Computed values

Within r2SCAN+rVV10, a neutral Si vacancy (VSi) in SnSiS4 in P-4m2 (cell size N_atoms = 24) (remark: doubtful: the moment doesn't fit the electron count, so bands are partly filled on this k-mesh) is found to have a M_tot per cell of 3.81 μ_B and a maximum atom-resolved spin moment of 0.478 μ_B.
Within PBEsol, a neutral Sc vacancy (VSc) (site 3 of 4) in In3Sc4N7 in Cm (vs. pure elements, 42 atoms/cell) is found to have a formation energy E_f of 9.28 eV.
AlInCTe(11-20) surface in R3m (3.6-Å-thick slab) was studied in PBE+D4, where its conduction band minimum below the vacuum level equals 4.03 eV.
Within PBEsol, AlInTe3(0001) surface in R-3 (19.5-Å-thick slab) is found to have a surface energy γ of 0.12 J/m2.
Within PET-MAD-S 1.6 (machine-learned potential), CsICl2 in R-3m is found to have a formation energy from the elements of -1.38 eV per atom. As measured, it has a formation enthalpy of -511 kJ/mol (powder, reaction calorimetry with aqueous silver nitrate).
Ga4Te2SeS in Cm was studied in MACE-MPA-0+D3(BJ) (machine-learned potential), where its isotropic shear modulus μ (Hill approximation) equals 16.74 GPa, its modulus of elasticity (Hill average) equals 42.27 GPa, its highest Γ-point phonon frequency of the simulation cell equals 280.2 cm⁻¹, its ΔE_mix vs. Cm Ga4Se3S and Cm Ga4Te3S equals 0.804 meV atom⁻¹ and its isotropic Poisson ratio (VRH) equals 0.263.
Within revPBE, NiIr2Si6 in C2/m is found to have a DOS within ~0.4 eV of EF of 0.263 states/eV per atom.
Within PBEsol, AlIn2P3 in Cc is found to have a cell volume per atom of 23.5 A^3/atom.
AlGa4P5 in Imm2 was studied in PBE+D4, where its theoretical minimum direct band gap equals 1.782 eV.
delta′-Ti2N was studied in LDA, where its DOS within ~0.2 eV of EF equals 0.413 states/eV per atom.
Within r2SCAN, a neutral Ti vacancy (VTi) in PdTiSi2 in Pmc2_1 (cell size N_atoms = 32) is found to have a DOS within ~0.4 eV of EF of 0.423 states/eV per atom.
Within MEAM (force field), the (110) surface of CoNi in P4/mmm (6.9 Å film) is found to have a surface energy γ of 1.98 J/m2.
A Te atom occupying a S lattice site (TeS) in Zn2SSe in P-4m2 (substitution level 1/8) was studied in PBEsol (remark: doubtful: it includes the strain energy of another functional's geometry), where its substitution energy equals 1.02 eV.
Within PET-OMat-S (machine-learned potential), NiVTe4 in P21/m is found to have a cell volume per atom of 25.9 A^3/atom.
Within LDA, GaTlPAs(11-20) surface in R3m (4.1-Å-thick slab) is found to have a surface energy γ of 0.54 J/m2.
Within PBEsol, Al2CS(11-20) surface in R3m (10.2-Å-thick slab) is found to have an average nearest-neighbor distance of 1.966 Å, a slab thickness between the outermost nuclei of 9.224 Å and a minimum nearest-neighbour distance of 1.705 Å.
The (001) surface of MgHf2O5 in Cmcm (10.4 Å film) was studied in PBE, where its ionisation energy equals 5.44 eV.
Ca2NCl in R-3m was studied in PBEsol, where its cell volume per atom equals 18.5 A^3/atom.
A N atom occupying an O lattice site (NO) (4-fold site) in M'-TaYO4 (12.5% N substitution) was studied in AM05, where its M_tot per cell equals 1 μ_B and its maximum atom-resolved spin moment equals 0.488 μ_B.
Within PBE, an O atom occupying a N lattice site (ON) in MoN in P6_3/mmc (25% O substitution) is found to have a DOS within ~0.4 eV of EF of 0.590 states/eV per atom.
The (001) surface of Co2NiCu2 in Immm (12.4 Å film) was studied in PBEsol, where its magnetic moment per atom equals 0.79 μB/atom.
Within PBEsol, ZnCd3MgTe5 in R3m is found to have a single-crystal elastic constant C13 of 27.96 GPa, a single-crystal elastic constant C33 of 70.79 GPa, a single-crystal elastic constant C44 of 12.43 GPa, an isotropic Poisson ratio (VRH) of 0.343, an aggregate compressional wave velocity VP of 3.361 km/s and a transverse acoustic velocity vT in polycrystalline form of 1.644 km/s.
Within PET-OMat-S (machine-learned potential), the (110) surface of TiMg in Pm-3m (11.8 Å film) is found to have a surface energy γ of 1.21 J/m2.
Sn4Si3GeO16 in Imm2 was studied in PBE (remark: doubtful: the cell and its end members may not have kept one structure), where its ΔE_mix vs. Immm SnGeO4 and Immm SnSiO4 equals -5.397 meV atom⁻¹.
An In atom occupying a Cd lattice site (InCd) (site 2 of 3) in ZnCdTe2 in P3m1 (16.7% In substitution) was studied in PBEsol, where its a-axis length equals 4.419 Å, its lattice constant c equals 22.30 Å, its ⟨dNN⟩ (dopant site, 4-fold coordination) equals 2.932 Å and its per-atom volume change ΔV/V0 equals 1.428 %.
Within r2SCAN, PtZrSi2 in Pmc2_1 is found to have an a-axis length of 3.148 Å, a unit-cell edge length b of 6.910 Å and a lattice constant c of 6.112 Å.
MgCdZn2Te4 in Cm was studied in PBEsol, where its minimum nearest-neighbour distance equals 2.628 Å.
Within WC, Ni3CoB2(110) surface in Fmm2 (5.4-Å-thick slab) is found to have a theoretical energy band gap of 0.00 eV.
Within LDA, the (110) surface of CoNiGeSi in P4mm (4.4 Å film) is found to have a DOS within ~0.2 eV of EF of 0.796 states/eV per atom.
Within PBEsol, VTiSi4(010) surface in P2_1/m (3.6-Å-thick slab) (remark: doubtful: it includes the strain energy of another functional's geometry) is found to have a surface energy γ of 1.86 J/m2.
A Hf atom occupying a Ti lattice site (HfTi) in TiSi in Cmmm (substitution level 1/16) was studied in LDA (remark: doubtful: it includes the strain energy of another functional's geometry), where its substitution energy equals 0.29 eV.
Within PBEsol, η-Fe2C(001) surface (4.2-Å-thick slab) is found to have an average nearest-neighbor distance of 1.861 Å, a slab thickness between the outermost nuclei of 2.940 Å and a minimum nearest-neighbour distance of 1.833 Å.